Calculated properties

| Crystal | Symmetry | Case | Theory | Remark | Result | experiment |
|---|---|---|---|---|---|---|
| Pd5ZnSe | #123 | - | DFT-r2SCAN | - | theoretical band gap 0.00 eV | - |
| Hf2CSi | #194 | - | PET-OMAD-S (machine-learned potential) | - | elastic constant C44 132.7 GPa; Poisson's ratio (Hill average) 0.244; longitudinal speed of sound in a polycrystal 5.194 km/s; transverse speed of sound in a polycrystal 3.020 km/s; elastic Debye temperature 402.5 K | - |
| 6H-ZnS | P63mc | at 1.5 GPa | DFT-HSE06 | - | theoretical band gap 3.41 eV | ZnS (6H, P63mc) at ambient pressure: band gap 3.84 eV |
| SrCa3Hg2Ge2 | #115 | - | DFT-PBEsol | - | bulk modulus 44 GPa | - |
| yttrium orthoniobate (YNbO4) | #14 | - | RS-DDH | - | theoretical smallest direct gap 3.954 eV | YNbO4 (monoclinic fergusonite, C2/c): band gap 4.55 eV (powder, UV-vis diffuse reflectance) |
| AlBN2 | #31 | - | DFT-PBEsol | - | volume 8.0 Å³ per atom | - |
| K4H2ClBr | #10 | at a pressure of 8 GPa | r2SCAN+D3(BJ) | - | lowest optical phonon at the zone centre (negative if imaginary) 30.34 cm⁻¹; mean electronic relative permittivity 2.772; long-wavelength refractive index (mean over directions) 1.665 | - |
| RbMgAs | P4/nmm | - | CAM-B3LYP | - | theoretical band gap 4.30 eV | - |
| rock-salt strontium monoselenide | - | - | PET-OMAD-S (machine-learned potential) | - | volume 29.7 Å³ per atom | volume 30.23 Å³/atom (diffraction) |
| Ni3In2Sn | #155 | - | DFT-HSE06 | - | formation energy -0.14 eV per atom | - |
| PbInFeF6 | P3m1 | - | DFT-PBEsol | - | hole mass (harmonic mean over directions) 2.043 m_e; largest spin moment on one atom 3.940 μB | - |
| indium orthovanadate (InVO4) | #88 | - | MACE-MPA-0 (machine-learned potential) | without LO-TO splitting | highest zone-center phonon frequency 790 cm⁻¹ | InVO4 (Cmcm): highest zone-centre phonon 918 cm⁻¹ (Raman) |